Calculated properties

SCAN gives ScGa$_2$Al$_2$N$_5$ (R3m, No. 160) an electron effective mass of 0.25 m_0.
DFT-PBEsol gives Sc$_4$HgPb (P$\bar{6}$m2, No. 187) a mean atomic volume of 22.1 Å^3/atom.
DFT-r2SCAN predicts that HgZnSe$_2$ (P3m1, No. 156) (under biaxial strain of +2% in the (0001) plane) has a lattice parameter along the a axis of 4.253 Å, a lattice constant c of 34.12 Å, a density ρ of 6.585 g/cm3, a mean nearest-neighbour distance of 2.541 Å, a shortest Se–neighbor distance in the first coordination shell of 2.446 Å and a longest Se bond length in the first coordination shell of 2.663 Å.
AM05 predicts that wurtzite gallium phosphide (P6$_3$mc, No. 186) (remark: doubtful: it includes the strain energy of another functional's geometry) has an E$_{form}$ of -0.40 eV/atom. When GaP (F-43m) is measured, the formation enthalpy is -100 kJ/mol, or -0.53 eV/atom (298 K, thermochemical tables).